Relaxed structures from a DFT study of interstitial Mo in C (Fd-3m)

They can include metastable forms and reference structures, such as a clean host or a free molecule. Learned potentials proposed many of the starting structures, and made any amorphous part.

A periodic cell (C128Mo, charge -2), relaxed in r2SCAN with forces of up to 0.57 eV/Å left:
129
Lattice="7.1195 -7.1195 0 7.1195 0 7.1195 0 -7.1195 7.1195" pbc="T T T"
C 1.34 -0.449 1.346
C 6.681 -5.781 1.357
C 4.908 -4 1.364
C 3.126 -2.221 1.361
C 7.552 -8.444 2.241
C 5.762 -6.673 2.224
C 3.99 -4.893 2.244
C 2.22 -3.077 2.285
C 6.667 -7.582 3.095
C 4.84 -5.787 3.103
C 8.475 -5.78 3.121
C 3.113 -3.995 3.146
C 6.661 -3.995 3.109
C 1.339 -2.215 3.134
C 4.903 -2.229 3.128
C 3.146 -0.466 3.093
C 7.564 -10.22 4.033
C 5.773 -8.457 4.018
C 9.35 -8.481 3.981
C 3.977 -6.688 4.023
C 7.536 -6.721 3.966
C 5.715 -4.962 3.964
C 2.222 -4.888 4.033
C 4.007 -3.117 4.029
C 10.446 -5.903 4.745
C 8.481 -7.61 4.824
C 6.504 -5.983 4.761
C 6.68 -9.327 4.917
C 4.858 -7.598 4.921
C 3.104 -5.788 4.919
C 1.335 -3.996 4.92
C 4.871 -4.017 4.934
C 3.117 -2.222 4.905
C 6.656 -2.183 4.89
C 4.929 -0.457 4.89
C 9.155 -4.377 5.184
Mo 7.371 -4.433 5.375
C 9.494 -6.758 5.534
C 7.567 -12.009 5.808
C 5.797 -10.224 5.807
C 9.343 -10.223 5.803
C 3.996 -8.468 5.801
C 7.586 -8.43 5.79
C 11.113 -8.431 5.796
C 2.219 -6.68 5.807
C 5.747 -6.71 5.779
C 8.803 -5.608 5.84
C 3.99 -4.896 5.811
C 5.695 -3.043 5.867
C 10.226 -7.528 6.643
C 6.685 -11.116 6.698
C 4.913 -9.336 6.701
C 8.456 -9.324 6.687
C 3.113 -7.571 6.692
C 6.697 -7.522 6.68
C 1.335 -5.784 6.696
C 4.889 -5.777 6.69
C 12.048 -5.79 6.695
C 3.104 -3.995 6.698
C 4.842 -2.17 6.698
C 8.452 -2.247 6.693
C 6.682 -0.448 6.695
C 10.322 -3.991 6.795
C 6.485 -3.833 6.906
C 8.261 -5.491 7.039
C 7.564 -13.794 7.584
C 5.798 -12.011 7.59
C 9.34 -12.009 7.583
C 4.05 -10.227 7.627
C 7.571 -10.221 7.581
C 11.092 -10.21 7.593
C 2.221 -8.462 7.579
C 5.808 -8.434 7.569
C 9.328 -8.411 7.562
C 12.881 -8.425 7.591
C 4.004 -6.674 7.575
C 7.54 -6.611 7.634
C 11.098 -6.642 7.565
C 5.73 -4.858 7.632
C 9.329 -4.795 7.743
C 7.526 -3.056 7.652
C 8.456 -11.117 8.473
C 6.681 -9.332 8.469
C 10.212 -9.32 8.47
C 4.91 -7.557 8.461
C 8.442 -7.533 8.471
C 11.989 -7.545 8.462
C 3.118 -5.784 8.463
C 6.647 -5.766 8.511
C 10.22 -5.757 8.499
C 4.857 -3.993 8.5
C 6.662 -2.179 8.505
C 8.454 -3.927 8.565
C 9.35 -13.804 9.343
C 11.131 -12.003 9.35
C 5.776 -10.237 9.348
C 4.016 -8.46 9.342
C 7.577 -8.433 9.35
C 7.569 -12.005 9.367
C 9.337 -10.224 9.364
C 12.889 -10.219 9.379
C 11.107 -8.443 9.364
C 5.797 -6.659 9.356
C 9.335 -6.667 9.373
C 7.555 -4.868 9.4
C 10.271 -11.123 10.217
C 6.683 -7.558 10.247
C 4.939 -5.79 10.218
C 8.437 -9.34 10.251
C 12.007 -9.339 10.259
C 10.214 -7.572 10.264
C 8.451 -5.775 10.268
C 6.671 -3.989 10.272
C 9.529 -12.085 11.049
C 7.47 -10.127 11.041
C 11.245 -13.853 11.052
C 12.917 -12.012 11.144
C 11.135 -10.238 11.143
C 5.784 -8.446 11.141
C 7.569 -6.674 11.148
C 9.334 -8.476 11.153
C 12.037 -11.125 12.04
C 10.251 -9.361 12.05
C 8.455 -7.572 12.039
C 6.687 -5.785 12.036
C 12.923 -13.803 12.921
C 11.198 -12.046 12.927
C 7.562 -8.462 12.921
C 9.483 -10.27 12.989

A periodic cell (C128Mo, charge -2, net moment 2 μB), relaxed in r2SCAN with forces of up to 0.78 eV/Å left:
129
Lattice="7.1195 -7.1195 0 7.1195 0 7.1195 0 -7.1195 7.1195" pbc="T T T"
C 1.339 -0.449 1.345
C 6.68 -5.78 1.356
C 4.907 -3.999 1.363
C 3.125 -2.22 1.359
C 7.552 -8.444 2.241
C 5.762 -6.67 2.227
C 3.99 -4.893 2.245
C 2.219 -3.076 2.283
C 6.668 -7.579 3.096
C 4.841 -5.787 3.099
C 8.474 -5.783 3.118
C 3.109 -3.993 3.143
C 6.645 -3.986 3.101
C 1.34 -2.214 3.132
C 4.894 -2.227 3.124
C 3.146 -0.463 3.091
C 7.564 -10.219 4.032
C 5.777 -8.454 4.019
C 9.35 -8.48 3.98
C 3.98 -6.685 4.021
C 7.541 -6.718 3.966
C 2.22 -4.889 4.033
C 5.708 -4.932 3.976
C 3.99 -3.111 4.022
C 6.498 -5.977 4.747
C 10.451 -5.902 4.749
C 8.484 -7.609 4.822
C 6.682 -9.327 4.916
C 4.864 -7.593 4.921
C 3.104 -5.785 4.917
C 1.335 -3.995 4.918
C 4.862 -4.008 4.921
C 3.111 -2.219 4.901
C 6.642 -2.19 4.887
C 4.928 -0.458 4.889
C 9.155 -4.376 5.168
Mo 7.368 -4.452 5.428
C 9.495 -6.76 5.534
C 7.568 -12.01 5.806
C 5.799 -10.224 5.806
C 9.34 -10.221 5.802
C 4 -8.466 5.8
C 7.588 -8.427 5.789
C 11.108 -8.43 5.795
C 2.219 -6.68 5.805
C 5.75 -6.702 5.778
C 8.809 -5.612 5.846
C 3.987 -4.891 5.806
C 5.684 -3.049 5.848
C 10.225 -7.529 6.643
C 6.685 -11.116 6.697
C 4.916 -9.334 6.7
C 8.455 -9.322 6.686
C 3.114 -7.572 6.69
C 6.7 -7.517 6.681
C 1.335 -5.785 6.694
C 4.891 -5.774 6.688
C 12.05 -5.791 6.694
C 3.103 -3.994 6.695
C 8.451 -2.252 6.688
C 4.837 -2.168 6.695
C 6.68 -0.45 6.693
C 10.324 -3.992 6.795
C 6.467 -3.812 6.923
C 8.29 -5.506 7.06
C 7.564 -13.795 7.583
C 5.798 -12.011 7.59
C 9.34 -12.008 7.582
C 4.05 -10.227 7.623
C 7.57 -10.22 7.581
C 11.092 -10.209 7.592
C 2.222 -8.464 7.577
C 5.81 -8.431 7.569
C 9.328 -8.413 7.565
C 12.88 -8.427 7.589
C 4.005 -6.672 7.572
C 7.546 -6.613 7.642
C 11.1 -6.643 7.566
C 5.73 -4.857 7.635
C 7.525 -3.058 7.653
C 9.341 -4.799 7.752
C 8.455 -11.116 8.473
C 6.681 -9.332 8.468
C 10.212 -9.321 8.471
C 4.911 -7.554 8.459
C 8.444 -7.542 8.479
C 11.991 -7.545 8.463
C 3.119 -5.781 8.462
C 6.65 -5.767 8.511
C 10.229 -5.758 8.505
C 4.858 -3.996 8.499
C 6.664 -2.178 8.505
C 8.457 -3.929 8.566
C 9.35 -13.801 9.342
C 11.131 -12.004 9.348
C 5.772 -10.239 9.342
C 4.014 -8.458 9.339
C 7.564 -12.003 9.364
C 9.336 -10.229 9.366
C 12.891 -10.219 9.378
C 7.576 -8.441 9.357
C 11.108 -8.444 9.364
C 5.798 -6.66 9.355
C 9.338 -6.671 9.377
C 7.556 -4.869 9.399
C 10.276 -11.124 10.216
C 6.681 -7.561 10.248
C 4.94 -5.792 10.217
C 8.433 -9.353 10.262
C 12.012 -9.338 10.258
C 10.215 -7.574 10.265
C 8.451 -5.777 10.267
C 6.673 -3.988 10.272
C 11.246 -13.852 11.052
C 9.539 -12.081 11.056
C 12.919 -12.012 11.143
C 7.451 -10.153 11.055
C 11.139 -10.238 11.142
C 5.78 -8.445 11.141
C 7.569 -6.678 11.147
C 9.335 -8.479 11.158
C 12.039 -11.125 12.038
C 8.455 -7.576 12.038
C 6.686 -5.785 12.035
C 10.256 -9.36 12.05
C 12.923 -13.804 12.92
C 11.201 -12.049 12.924
C 7.56 -8.468 12.917
C 9.489 -10.271 12.983

A periodic cell (C128Mo, charge -1, net moment 1 μB), relaxed in r2SCAN with forces of up to 0.78 eV/Å left:
129
Lattice="7.1195 -7.1195 0 7.1195 0 7.1195 0 -7.1195 7.1195" pbc="T T T"
C 6.705 -5.774 1.312
C 1.291 -0.399 1.33
C 4.157 -4.156 1.497
C 2.888 -2.051 1.548
C 7.526 -8.427 2.225
C 5.755 -6.635 2.204
C 2.127 -3.086 2.288
C 3.751 -5.046 2.385
C 6.648 -7.531 3.098
C 4.839 -5.781 3.121
C 8.451 -5.766 3.105
C 6.705 -3.972 3.114
C 1.272 -2.211 3.145
C 4.893 -2.229 3.085
C 3.108 -0.408 3.137
C 2.995 -4.026 3.2
C 7.545 -10.216 3.997
C 5.775 -8.427 3.983
C 9.322 -8.437 4.007
C 3.991 -6.665 4.005
C 7.547 -6.651 3.991
C 5.755 -4.864 3.974
C 3.981 -3.123 3.991
C 2.157 -4.892 4.053
C 6.7 -9.331 4.848
C 4.882 -7.519 4.859
C 8.445 -7.546 4.886
C 3.092 -5.782 4.906
C 6.648 -5.759 4.871
C 10.227 -5.797 4.867
C 1.316 -3.996 4.899
C 4.876 -3.991 4.882
C 8.41 -3.989 4.859
C 3.107 -2.211 4.882
C 6.659 -2.216 4.888
C 4.883 -0.432 4.891
C 5.854 -10.202 5.722
C 4.047 -8.4 5.739
C 7.587 -11.999 5.76
C 9.342 -10.219 5.774
C 7.569 -8.43 5.769
C 11.111 -8.438 5.778
C 2.217 -6.675 5.793
C 9.322 -6.667 5.777
C 5.775 -6.643 5.767
C 3.99 -4.884 5.78
C 7.526 -4.885 5.766
C 5.763 -3.102 5.776
C 5.179 -9.114 6.452
C 10.008 -4.206 6.511
C 6.758 -11.113 6.608
C 8.474 -9.319 6.659
C 3.117 -7.557 6.684
C 6.699 -7.508 6.67
C 10.227 -7.542 6.67
C 1.337 -5.776 6.669
C 4.882 -5.768 6.667
C 8.392 -5.804 6.67
C 12.013 -5.744 6.689
C 3.11 -3.991 6.667
C 6.649 -3.993 6.666
C 4.88 -2.208 6.668
C 8.422 -2.225 6.684
C 6.659 -0.429 6.675
Mo 3.895 -10.053 7.394
C 5.946 -11.998 7.497
C 7.609 -10.202 7.542
C 5.854 -8.382 7.542
C 9.246 -4.947 7.545
C 7.556 -13.779 7.566
C 9.345 -12.002 7.558
C 11.113 -10.219 7.559
C 2.151 -8.405 7.606
C 9.342 -8.434 7.559
C 12.883 -8.436 7.561
C 3.997 -6.663 7.563
C 7.545 -6.658 7.556
C 11.101 -6.651 7.582
C 5.764 -4.882 7.56
C 7.531 -3.106 7.566
C 5.385 -10.97 8.312
C 8.468 -11.105 8.445
C 10.23 -9.327 8.45
C 4.886 -7.555 8.445
C 6.759 -9.269 8.453
C 8.435 -7.559 8.456
C 11.996 -7.542 8.451
C 10.114 -5.86 8.486
C 3.109 -5.772 8.451
C 6.651 -5.775 8.451
C 4.881 -3.991 8.45
C 8.411 -3.997 8.457
C 6.649 -2.207 8.452
C 9.33 -13.771 9.344
C 7.576 -11.997 9.337
C 11.114 -12.002 9.341
C 5.947 -10.157 9.339
C 9.345 -10.218 9.342
C 12.883 -10.22 9.341
C 7.587 -8.42 9.338
C 11.11 -8.44 9.343
C 5.765 -6.666 9.343
C 7.527 -4.888 9.348
C 3.966 -8.416 9.378
C 9.277 -6.713 9.351
C 10.229 -11.112 10.231
C 8.457 -9.33 10.236
C 12.002 -9.327 10.227
C 6.662 -7.556 10.232
C 10.212 -7.566 10.241
C 4.882 -5.774 10.233
C 8.409 -5.789 10.248
C 6.651 -3.992 10.235
C 11.105 -13.782 11.122
C 9.33 -12.004 11.111
C 12.884 -12.003 11.125
C 7.556 -10.226 11.119
C 11.117 -10.223 11.122
C 5.765 -8.45 11.116
C 9.336 -8.453 11.134
C 7.534 -6.673 11.132
C 12.005 -11.104 12.014
C 10.236 -9.344 12.016
C 8.441 -7.563 12.022
C 6.662 -5.772 12.016
C 12.885 -13.776 12.91
C 11.086 -12.037 12.875
C 9.271 -10.266 12.864
C 7.542 -8.447 12.906

A periodic cell (C128Mo, charge -2), relaxed in r2SCAN with forces of up to 0.38 eV/Å left:
129
Lattice="7.1195 -7.1195 0 7.1195 0 7.1195 0 -7.1195 7.1195" pbc="T T T"
C 6.672 -5.773 1.335
C 4.888 -3.989 1.324
C 3.113 -2.208 1.327
C 1.335 -0.426 1.332
C 7.564 -8.436 2.225
C 5.788 -6.664 2.225
C 3.991 -4.887 2.202
C 2.213 -3.094 2.22
C 6.696 -7.549 3.13
C 4.892 -5.771 3.103
C 8.457 -5.746 3.095
C 3.111 -3.995 3.097
C 6.672 -3.984 3.106
C 1.337 -2.217 3.101
C 4.899 -2.208 3.098
C 3.15 -0.44 3.066
C 9.384 -8.463 3.932
C 7.552 -10.244 3.974
C 5.787 -8.438 4.016
C 4.01 -6.658 4.014
C 7.618 -6.638 3.989
C 2.217 -4.891 3.991
C 5.781 -4.875 3.988
C 4.007 -3.108 3.985
C 8.716 -7.421 4.668
C 10.307 -5.663 4.825
C 6.602 -9.406 4.857
C 4.889 -7.535 4.892
C 3.109 -5.767 4.893
C 6.673 -5.751 4.881
C 1.343 -4.022 4.863
C 4.889 -3.985 4.884
C 8.443 -3.972 4.893
C 3.126 -2.227 4.87
C 6.671 -2.205 4.893
C 4.934 -0.439 4.854
C 9.669 -6.714 5.467
C 11.181 -8.466 5.745
C 7.559 -12.012 5.779
C 5.744 -10.253 5.778
C 9.357 -10.271 5.759
C 7.422 -8.883 5.818
C 4.002 -8.431 5.786
C 2.219 -6.657 5.787
C 5.719 -6.608 5.753
C 3.981 -4.861 5.782
C 7.518 -4.811 5.761
C 5.763 -3.079 5.783
C 10.45 -7.442 6.45
C 8.326 -9.617 6.544
C 6.649 -11.151 6.687
C 4.891 -9.317 6.67
Mo 8.439 -7.582 6.659
C 3.111 -7.542 6.674
C 1.331 -5.771 6.674
C 12.028 -5.753 6.67
C 4.849 -5.722 6.658
C 3.111 -3.991 6.668
C 10.213 -3.988 6.669
C 6.631 -3.937 6.663
C 4.893 -2.207 6.667
C 8.447 -2.2 6.676
C 6.672 -0.425 6.671
C 6.452 -7.319 6.768
C 8.218 -5.57 6.777
C 11.143 -6.644 7.514
C 7.245 -6.35 7.522
C 7.561 -13.78 7.564
C 5.774 -12.009 7.557
C 9.34 -12.002 7.564
C 7.549 -10.3 7.584
C 3.993 -10.216 7.556
C 11.114 -10.214 7.565
C 2.22 -8.434 7.561
C 5.755 -8.383 7.575
C 12.899 -8.434 7.561
C 3.991 -6.643 7.561
C 9.28 -4.858 7.571
C 5.727 -4.82 7.58
C 7.548 -3.08 7.566
C 9.368 -8.527 7.969
C 6.688 -9.312 8.446
C 12.011 -7.549 8.446
C 3.111 -5.762 8.449
C 10.205 -5.783 8.43
C 8.449 -11.135 8.47
C 10.282 -9.391 8.526
C 4.875 -7.539 8.467
C 4.871 -3.958 8.454
C 8.443 -3.967 8.47
C 6.669 -2.195 8.456
C 6.597 -5.693 8.555
C 8.582 -7.68 8.717
C 9.35 -13.775 9.33
C 7.565 -12.001 9.344
C 11.117 -11.987 9.345
C 5.785 -10.209 9.327
C 12.899 -10.205 9.349
C 4.012 -8.432 9.322
C 9.347 -10.258 9.38
C 7.555 -8.454 9.41
C 11.152 -8.446 9.377
C 9.357 -6.654 9.401
C 5.766 -6.644 9.367
C 7.547 -4.857 9.373
C 10.23 -11.107 10.246
C 6.672 -7.547 10.245
C 4.905 -5.762 10.224
C 8.455 -5.764 10.243
C 6.674 -3.987 10.235
C 8.444 -9.354 10.273
C 12.029 -9.313 10.251
C 10.259 -7.537 10.27
C 11.169 -13.755 11.073
C 9.349 -11.967 11.114
C 12.9 -11.995 11.127
C 7.56 -10.223 11.136
C 11.123 -10.212 11.131
C 5.797 -8.435 11.108
C 9.345 -8.44 11.141
C 7.562 -6.657 11.127
C 12.001 -11.111 12.024
C 10.234 -9.323 12.023
C 8.454 -7.546 12.018
C 6.678 -5.771 12.012
C 12.91 -13.778 12.891
C 11.131 -11.97 12.895
C 9.333 -10.21 12.906
C 7.559 -8.433 12.904

A periodic cell (C128Mo, charge -2), relaxed in r2SCAN with forces of up to 0.60 eV/Å left:
129
Lattice="7.1195 -7.1195 0 7.1195 0 7.1195 0 -7.1195 7.1195" pbc="T T T"
C 6.71 -5.78 1.312
C 1.296 -0.404 1.328
C 4.152 -4.145 1.486
C 2.887 -2.083 1.521
C 7.527 -8.428 2.224
C 5.755 -6.635 2.202
C 2.124 -3.085 2.28
C 3.749 -5.041 2.38
C 6.648 -7.532 3.099
C 4.838 -5.775 3.114
C 8.453 -5.768 3.108
C 6.71 -3.973 3.12
C 1.274 -2.213 3.144
C 4.891 -2.232 3.082
C 3.107 -0.412 3.137
C 2.994 -4.026 3.196
C 7.546 -10.219 3.992
C 5.774 -8.428 3.982
C 9.319 -8.439 4.006
C 3.992 -6.656 3.996
C 7.546 -6.653 3.992
C 5.756 -4.862 3.975
C 3.979 -3.123 3.989
C 2.156 -4.892 4.052
C 6.698 -9.337 4.847
C 4.884 -7.512 4.853
C 8.442 -7.548 4.889
C 3.092 -5.781 4.904
C 6.648 -5.759 4.872
C 10.226 -5.798 4.871
C 1.314 -3.996 4.898
C 4.874 -3.991 4.882
C 8.416 -3.987 4.863
C 3.106 -2.212 4.881
C 6.658 -2.216 4.888
C 4.881 -0.431 4.891
C 5.85 -10.215 5.714
C 4.048 -8.393 5.732
C 7.586 -11.998 5.76
C 9.339 -10.22 5.773
C 7.563 -8.432 5.772
C 11.109 -8.438 5.777
C 2.217 -6.677 5.792
C 9.319 -6.667 5.778
C 5.774 -6.643 5.768
C 3.989 -4.885 5.781
C 7.527 -4.885 5.768
C 5.762 -3.102 5.776
C 5.215 -9.065 6.403
C 10.008 -4.179 6.542
C 6.755 -11.117 6.604
C 8.471 -9.32 6.66
C 3.119 -7.567 6.681
C 6.698 -7.508 6.677
C 10.225 -7.541 6.671
C 1.338 -5.778 6.668
C 4.88 -5.767 6.669
C 8.394 -5.804 6.672
C 12.01 -5.741 6.691
C 3.108 -3.992 6.667
C 6.649 -3.994 6.667
C 4.879 -2.208 6.667
C 8.42 -2.225 6.685
C 6.658 -0.429 6.675
Mo 3.979 -10.033 7.376
C 5.949 -12.005 7.499
C 7.605 -10.203 7.542
C 9.244 -4.939 7.544
C 7.56 -13.783 7.566
C 9.344 -12.004 7.559
C 11.111 -10.219 7.559
C 2.151 -8.419 7.603
C 5.85 -8.375 7.555
C 9.339 -8.433 7.559
C 12.881 -8.436 7.561
C 3.996 -6.668 7.564
C 7.545 -6.652 7.559
C 11.099 -6.649 7.582
C 5.761 -4.884 7.56
C 7.53 -3.106 7.566
C 5.401 -10.987 8.329
C 8.466 -11.105 8.445
C 4.882 -7.562 8.447
C 6.756 -9.264 8.457
C 10.228 -9.327 8.451
C 8.434 -7.558 8.455
C 11.994 -7.542 8.45
C 10.113 -5.856 8.485
C 3.11 -5.775 8.452
C 6.649 -5.775 8.453
C 4.879 -3.992 8.452
C 8.408 -3.998 8.457
C 6.648 -2.207 8.453
C 9.331 -13.775 9.345
C 7.578 -12 9.339
C 11.113 -12.004 9.343
C 5.95 -10.159 9.346
C 9.344 -10.219 9.343
C 12.88 -10.22 9.343
C 7.587 -8.42 9.338
C 11.109 -8.441 9.344
C 5.759 -6.665 9.347
C 7.523 -4.888 9.347
C 3.956 -8.429 9.37
C 9.276 -6.712 9.351
C 10.229 -11.112 10.234
C 8.457 -9.329 10.237
C 11.999 -9.33 10.226
C 6.659 -7.555 10.233
C 10.211 -7.564 10.24
C 4.883 -5.776 10.235
C 8.407 -5.788 10.248
C 6.649 -3.993 10.235
C 11.101 -13.783 11.123
C 9.331 -12.005 11.114
C 12.879 -12.007 11.124
C 7.56 -10.226 11.123
C 11.116 -10.225 11.127
C 5.762 -8.451 11.115
C 9.337 -8.452 11.136
C 7.531 -6.673 11.132
C 12.002 -11.106 12.021
C 10.239 -9.342 12.025
C 8.439 -7.563 12.022
C 6.659 -5.774 12.014
C 12.881 -13.775 12.91
C 11.076 -12.029 12.887
C 9.271 -10.264 12.877
C 7.54 -8.448 12.907

A periodic cell (C280Mo, charge -2), relaxed in r2SCAN with forces of up to 0.25 eV/Å left:
281
Lattice="0 -7.1195 10.6792 -7.1195 -10.6792 0 10.6792 0 -7.1195" pbc="T T T"
C 9.357 -1.382 -6.737
C 3.342 -9.478 -5.956
C 4.919 -7.573 -5.778
C 6.676 -5.778 -5.776
C 8.455 -3.995 -5.782
C 2.39 -10.336 -5.169
C 4.085 -8.494 -4.888
C 5.796 -6.671 -4.886
C 7.567 -4.886 -4.891
C 5.794 -3.107 -4.898
C 9.349 -3.105 -4.898
C 7.59 -1.318 -4.913
C 1.694 -9.181 -4.849
C 3.128 -11.107 -4.054
C 4.93 -9.354 -3.999
C 6.681 -7.56 -3.996
C 4.914 -5.778 -3.986
C 6.683 -3.993 -4.002
C 4.901 -2.222 -4.009
C 8.46 -2.207 -4.014
C 6.696 -0.409 -4.018
C 3.205 -7.552 -3.889
C 1.147 -9.067 -3.639
C 2.219 -11.981 -3.137
C 3.99 -10.209 -3.129
C 5.798 -8.451 -3.101
C 4.056 -6.662 -3.051
C 7.57 -6.67 -3.11
C 2.225 -4.902 -3.112
C 5.799 -4.886 -3.11
C 4.013 -3.116 -3.118
C 7.573 -3.1 -3.119
C 5.803 -1.319 -3.125
C 0.415 -10.18 -3.045
C 0.408 -6.605 -3.027
C 2.218 -8.35 -2.936
C 3.109 -12.883 -2.237
C -2.216 -11.116 -2.23
C 1.327 -11.106 -2.211
C 4.878 -11.111 -2.232
C -0.491 -9.323 -2.162
C 3.116 -9.316 -2.18
C 4.923 -7.557 -2.19
C 3.121 -5.77 -2.197
C 6.684 -5.779 -2.219
C -0.458 -5.725 -2.17
C 1.334 -4.002 -2.225
C 4.903 -3.999 -2.223
C 8.458 -3.995 -2.227
C 3.123 -2.227 -2.233
C 6.683 -2.214 -2.228
C 1.329 -7.477 -2.116
C 2.225 -13.782 -1.34
C 0.449 -12.008 -1.328
C 3.995 -12.002 -1.34
C -1.355 -10.221 -1.306
C 2.222 -10.222 -1.317
C 5.768 -10.222 -1.336
C 7.567 -8.453 -1.333
C -3.138 -8.447 -1.311
C 0.427 -8.424 -1.286
C 4.014 -8.444 -1.304
C -1.355 -6.654 -1.306
C 5.802 -6.673 -1.318
C 2.218 -6.62 -1.271
C 0.435 -4.862 -1.305
C 4.01 -4.885 -1.327
C 7.572 -4.89 -1.335
C 2.231 -3.117 -1.344
C 5.794 -3.11 -1.338
C 4.021 -1.337 -1.347
C 3.116 -14.679 -0.452
C -3.982 -11.133 -0.459
C 1.349 -2.234 -0.457
C 4.902 -2.225 -0.452
C 1.333 -12.901 -0.442
C 4.884 -12.896 -0.45
C -0.449 -11.117 -0.437
C 3.107 -11.118 -0.438
C -2.24 -9.34 -0.424
C 1.324 -9.329 -0.427
C 4.891 -9.337 -0.434
C -4.013 -7.562 -0.432
C 6.684 -7.563 -0.438
C -0.462 -7.545 -0.415
C 3.111 -7.547 -0.421
C -2.236 -5.772 -0.43
C 4.899 -5.782 -0.44
C 8.46 -5.783 -0.447
C 1.327 -5.747 -0.41
C -0.446 -3.988 -0.434
C 3.114 -3.999 -0.448
C 6.681 -4.003 -0.447
C -6.531 -10.315 0.342
C 0.45 -13.796 0.444
C 4.004 -13.79 0.438
C -1.331 -12.014 0.444
C 2.221 -12.011 0.448
C 5.767 -12.006 0.446
C -4.879 -8.461 0.442
C 5.783 -8.457 0.445
C 7.572 -6.677 0.443
C 5.787 -4.895 0.442
C 9.35 -4.894 0.438
C 0.451 -3.111 0.446
C 4.007 -3.121 0.433
C 2.261 -1.362 0.433
C -3.112 -10.237 0.452
C 0.441 -10.225 0.45
C 3.997 -10.231 0.452
C -1.346 -8.445 0.462
C 2.218 -8.446 0.459
C -3.12 -6.667 0.456
C 0.435 -6.657 0.466
C 4.001 -6.67 0.451
C -1.339 -4.882 0.455
C 2.215 -4.878 0.456
C 1.339 -14.687 1.333
C -3.989 -12.917 1.328
C -0.45 -12.906 1.33
C 3.109 -12.906 1.336
C -5.724 -11.163 1.306
C -2.223 -11.128 1.337
C 1.326 -11.117 1.332
C 4.883 -11.124 1.338
C 6.67 -9.354 1.32
C -3.996 -9.35 1.339
C -0.453 -9.339 1.342
C 3.107 -9.345 1.343
C -2.231 -7.557 1.347
C 1.324 -7.558 1.345
C 4.887 -7.569 1.327
C 8.462 -7.577 1.317
C -0.451 -5.773 1.348
C 3.096 -5.779 1.328
C 6.677 -5.787 1.33
C 10.25 -5.791 1.315
C 1.336 -3.995 1.342
C 4.877 -4.009 1.312
C -0.435 -2.23 1.32
C 4.048 -15.579 2.184
C -1.365 -13.803 2.192
C 2.228 -13.803 2.226
C -6.652 -12.023 2.209
C -3.112 -12.022 2.224
C 0.446 -12.006 2.215
C 3.999 -12.018 2.229
C -4.871 -10.25 2.224
C -1.338 -10.233 2.228
C 2.217 -10.239 2.23
C 5.778 -10.239 2.222
C -3.113 -8.451 2.232
C 0.437 -8.453 2.231
C 3.998 -8.459 2.225
C 7.562 -8.481 2.191
C -1.339 -6.667 2.233
C 2.212 -6.674 2.226
C 5.771 -6.689 2.199
C 9.361 -6.693 2.198
C 0.442 -4.886 2.231
C 3.975 -4.901 2.198
C 7.57 -4.894 2.223
C 2.228 -3.114 2.225
C 1.362 -16.472 3.095
C -0.477 -14.68 3.076
C 3.173 -14.693 3.068
C -5.779 -12.903 3.107
C -2.234 -12.909 3.109
C 1.318 -12.917 3.119
C 4.899 -12.904 3.119
C -3.999 -11.128 3.113
C -0.453 -11.123 3.114
C 3.106 -11.137 3.122
C 6.671 -11.122 3.116
C 1.325 -9.351 3.117
C 4.887 -9.354 3.112
C 8.46 -9.369 3.079
C -2.228 -9.341 3.117
C -0.449 -7.562 3.119
C 3.098 -7.574 3.113
C 6.673 -7.606 3.059
C -2.224 -5.776 3.12
C 1.328 -5.782 3.116
C 4.832 -5.799 3.064
C -0.446 -3.995 3.115
C 3.107 -4.007 3.111
C 2.425 -15.657 3.906
C -1.398 -15.643 3.932
C 0.327 -13.7 3.899
C 7.546 -6.737 3.932
C -3.124 -13.799 4.004
C 4.029 -13.801 4.002
C -4.902 -12.008 4
C -1.373 -11.99 4.006
C 2.22 -12.04 4.015
C 5.787 -12.011 4.008
C -3.124 -10.226 4.007
C 0.44 -10.243 4.005
C 3.998 -10.245 4.004
C 7.567 -10.233 3.997
C -1.336 -8.455 4.006
C 2.214 -8.466 4.002
C 5.777 -8.47 3.99
C 0.442 -6.674 4.005
C 3.979 -6.692 3.992
C -1.333 -4.887 4.006
C 2.219 -4.894 4.003
C 0.443 -3.105 4.001
C -0.607 -16.663 4.718
C 8.485 -7.627 4.794
C -2.254 -14.701 4.906
C -4.019 -12.898 4.893
C -0.49 -12.859 4.874
C 3.148 -12.914 4.91
C -2.251 -11.107 4.891
C 1.33 -11.141 4.896
C 4.902 -11.12 4.899
C 3.101 -9.363 4.893
C -4.006 -9.337 4.899
C -0.448 -9.349 4.893
C 6.681 -9.336 4.888
C -2.222 -7.563 4.896
C 1.331 -7.57 4.891
C 4.857 -7.604 4.889
C -0.445 -5.781 4.894
C 3.106 -5.79 4.889
C 1.33 -3.999 4.891
C 2.029 -15.062 5.164
Mo 0.251 -15.122 5.407
C -3.126 -15.579 5.784
C -4.903 -13.789 5.782
C -1.431 -13.72 5.848
C -3.154 -11.985 5.787
C 0.434 -12.024 5.778
C 4.023 -12.011 5.789
C 2.219 -10.251 5.779
C -1.342 -10.235 5.78
C 0.445 -8.461 5.778
C 3.988 -8.477 5.773
C -1.331 -6.674 5.782
C 2.223 -6.68 5.776
C 5.757 -6.712 5.753
C 0.445 -4.891 5.779
C 2.377 -13.826 5.857
C -2.223 -16.458 6.667
C -4.013 -14.68 6.671
C -2.289 -12.851 6.688
C 1.327 -12.924 6.678
C -4.031 -11.11 6.669
C -0.451 -11.128 6.672
C 3.118 -11.13 6.674
C 1.336 -9.354 6.666
C -2.226 -9.347 6.668
C -0.441 -7.57 6.665
C 3.116 -7.571 6.664
C 1.338 -5.786 6.664
C -0.638 -14.497 6.917
C 2.233 -8.462 7.549
C 0.454 -6.681 7.548
C -3.104 -17.353 7.55
C -4.886 -15.573 7.55
C -1.393 -15.54 7.631
C -3.149 -13.78 7.582
C -1.356 -11.99 7.576
C -3.128 -10.234 7.555
C 0.445 -10.242 7.554
C -1.331 -8.462 7.551
C -3.989 -16.466 8.436
C -5.769 -14.684 8.433
C -0.439 -9.357 8.435
C 1.352 -7.575 8.431
C -2.28 -14.673 8.504
C -4.024 -12.896 8.46
C -2.237 -11.117 8.45
C -4.854 -17.362 9.307
C -4.898 -13.791 9.347
C -3.124 -12.008 9.347
C -1.337 -10.242 9.329
C 0.462 -8.476 9.31
C -5.717 -16.485 10.178
C -0.408 -7.601 10.182
